ReSbO6 (P2_1/m) / r2SCAN / theoretical Eg^dir 2.13 eV / theoretical band gap including spin-orbit coupling 2.02 eV
Sr3In(BO3)3 (R-3) / HSE06 / theoretical Eg^dir 5.77 eV / theoretical band gap including spin-orbit coupling 5.63 eV
Cs2CeGdS4 (P-3m1) / r2SCAN+rVV10 / theoretical Eg^dir 0.63 eV
Rb3Ce(AsO4)2 (P-3m1) / r2SCAN+U / theoretical Eg^dir 2.12 eV
RbTlB2Cl8 (P-3) / r2SCAN+rVV10 / theoretical Eg^dir 5.57 eV / theoretical band gap including spin-orbit coupling 4.91 eV
BaCuScTe2S (Cmcm) / HSE06 / theoretical Eg^dir 1.50 eV / theoretical band gap including spin-orbit coupling 0.86 eV / theoretical smallest same-k valence-to-conduction gap with SOC 1.39 eV
KUPuCl6 (P-31c) / r2SCAN+U / theoretical Eg^dir 0.95 eV / theoretical band gap including spin-orbit coupling 0.65 eV
GaTeCl (Pnnm) / HSE06 / theoretical Eg^dir 3.16 eV / theoretical band gap including spin-orbit coupling 2.85 eV / theoretical smallest same-k valence-to-conduction gap with SOC 2.89 eV
half-Heusler ZrIrSb / HSE06 / theoretical Eg^dir 2.44 eV / theoretical band gap including spin-orbit coupling 1.91 eV / theoretical smallest same-k valence-to-conduction gap with SOC 2.27 eV [experiment: smallest direct gap = 1.9 eV (powder, diffuse reflectance), optical gap = 1.9 eV (diffuse reflectance)]
K2Pt(NO2)3Cl3 (P2_1/m) / HSE06 / theoretical Eg^dir 4.08 eV / theoretical band gap including spin-orbit coupling 4.06 eV / theoretical smallest same-k valence-to-conduction gap with SOC 4.10 eV
K3Ba2NpS6 (C2/m) / HSE06 / theoretical Eg^dir 1.75 eV
BaBOF3 (P2_1/c) / GW (G₀W₀@r2SCAN) / theoretical Eg^dir 11.25 eV / renormalisation factor Z at the valence-band maximum 0.82 / Z(CBM) 0.89 / theoretical band gap including spin-orbit coupling 11.09 eV / theoretical smallest same-k valence-to-conduction gap with SOC 11.25 eV